- orthorhombic AsFeO4 (Pmn2_1): r²SCAN (remark: not the ground state) largest spin moment on one atom 4.147 μB; vs expt.: AsFeO4 (P21/c): ordered moment 4.01 μB (for Fe, 4.2 K, time-of-flight neutron powder diffraction)
- monoclinic Br6Ca2Mn (C2/m): PBEsol+DMFT theoretical band gap 4.47 eV
- GeS, neutral Ge vacancy defect in a sheet, 32-atom cell, Ge-rich: r2SCAN+SOC (remark: doubtful: it includes the strain energy of another functional's geometry) formation energy 2.03 eV
- monoclinic MoNbS6V (Cm), free-standing 2D crystal, 2 layers: r²SCAN (remark: doubtful) work function 5.96 eV